Calculations on Na2SbNbO6 (R-3) with GGA-PBEsol (remark: without LO-TO splitting) yield a highest zone-center phonon of 871 cm⁻¹.

With PET-OMAD-S (machine-learned potential), we obtain for Ta₂WTiSi₄ (Pmm2) (remark: without LO-TO splitting) a highest zone-center phonon of 425 cm⁻¹.

Calculations on MgZn3S2Se2 (P3m1) (-0.75% uniaxial strain along [0001]) with MACE-MPA-0 (machine-learned potential) (remark: without LO-TO splitting) yield a highest zone-center phonon of 349 cm⁻¹.

Calculations on AlB2-type TaB2 (P6/mmm) (+3.38% shear strain between [11-20] and [1-100]) with r²SCAN (remark: without LO-TO splitting) yield a highest zone-center phonon of 847 cm⁻¹.

With PET-OMat-S (machine-learned potential), we obtain for Fe₂Co₃Ni₃ (P4mm) (remark: without LO-TO splitting) a highest zone-center phonon of 278 cm⁻¹.

Calculations on MgTiO₃ (magnesium titanate) (R3c) (at the lattice parameters of MgSiO₃) with GGA-PBE (remark: without LO-TO splitting) yield a highest zone-center phonon of 903 cm⁻¹. Experimentally, unstrained MgTiO3 (R-3) has a highest zone-centre phonon of 714 cm⁻¹ (powder, 293 K, Raman spectroscopy).

Calculations on GeSi₇ (Pm) (under uniaxial strain of +2.4% in the [001] direction, other dimensions fixed) with PET-MAD-S 1.6 (machine-learned potential) (remark: without LO-TO splitting) yield a highest zone-center phonon of 490 cm⁻¹.

Calculations on AlNb₃ (R3̄m) with MACE-MPA-0 (machine-learned potential) (remark: without LO-TO splitting) yield a highest zone-center phonon of 260 cm⁻¹.

With MACE-MPA-0 (machine-learned potential), we obtain for Li₂SO₃ (Cc) (remark: without LO-TO splitting) a highest zone-center phonon of 898 cm⁻¹.

Calculations on MnS (manganese sulfide) (P6₃/mmc) with CHGNet 0.3.0 (machine-learned potential) (remark: not the ground state; without LO-TO splitting) yield a highest zone-center phonon of 179 cm⁻¹. Experiment gives MnS (rock salt, Fm-3m) a highest zone-centre phonon of 185 cm⁻¹ (infrared reflectance).

Calculations on SnPt3S4 (Pmmm) with PET-OMAD-S (machine-learned potential) (remark: without LO-TO splitting) yield a highest zone-center phonon of 447 cm⁻¹.

Calculations on MgOsO₃ (R3̄) with MACE-MPA-0 (machine-learned potential) (remark: without LO-TO splitting) yield a highest zone-center phonon of 633 cm⁻¹.

With PET-MAD-S 1.6 (machine-learned potential), we obtain for GaH2F (P4/mmm) (remark: without LO-TO splitting) a highest zone-center phonon of 1717 cm⁻¹.

Calculations on WMoN2 (Pmm2) with SevenNet-0 (machine-learned potential) (remark: without LO-TO splitting) yield a highest zone-center phonon of 508 cm⁻¹.

Calculations on Fe₇Co (P6̄m2) with MEAM (force field) (remark: without LO-TO splitting) yield a highest zone-center phonon of 292 cm⁻¹.

With PET-OMAD-S (machine-learned potential), we obtain for Ge₂SSe (R3̄m) (remark: without LO-TO splitting) a highest zone-center phonon of 187 cm⁻¹.